Simulation summary

compound	space group	system	observed	functional	remark	net spin moment [μB/atom]
CrSBr	-	2D sheet, uniaxial strain of -2.4% in the sheet plane, transverse to the shortest primitive vector	-	MS2	-	1.00
FeGeSiO<sub>6</sub>	No. 3	-	-	LAK	-	0.44
SrV<sub>2</sub>Sb<sub>2</sub>O<sub>7</sub>	No. 155	-	-	DFT-r2SCAN	-	0.00
ZrCrN<sub>2</sub>	No. 123	(001) biaxial strain, ε = +2.25%	-	DFT-PBE	-	0.76
Ni6Ga6Sb	Immm	-	-	DFT-PBE	-	0.00
Co2AgPd	P2/m	spins alternating (100) planes	-	DFT-PBEsol	-	0.00
CrBr<sub>3</sub>	No. 148	uniaxial [1-100] strain of -1.5%	unstrained CrBr3 (R-3): saturation moment per atom 0.75 μB	DFT (LDA)	-	0.75
Sr<sub>2</sub>Mn<sub>2</sub>O<sub>5</sub>	No. 55	-	-	PBE+U	not the ground state	0.89
Sr2AuMnGe2	Pnma	-	-	DFT-PBE	-	0.00
CsVW<sub>2</sub>O<sub>9</sub>	No. 66	-	-	DFT-r2SCAN	-	0.00
NiMn	P4/mmm	+0.75% uniaxial strain along [001]	-	DFT-PBE	-	0.00
L12 Ni<sub>3</sub>Fe	No. 221	-	saturation moment per atom 1.22 μB (single crystal, 300 K, atomically ordered, volume magnetization)	DFT-PBE	-	1.19
Mn2AuAl	Pmmm	-0.75% biaxial strain in the (001) plane	-	DFT-PBEsol	-	1.47
L21 MnCo<sub>2</sub>Si	-	under 2.5 GPa pressure	MnCo2Si (Heusler L2_1, Fm-3m) at ambient pressure: saturation moment per atom 1.25 μB (low temperature magnetometry)	DFT-r2SCAN	-	1.25
NiAs-type MnTe	-	(0001) biaxial strain, ε = +2.4%	-	DFT-HSE06	-	0.00
Y<sub>2</sub>NiBiO<sub>7</sub>	No. 74	-	-	PBE+U	-	0.09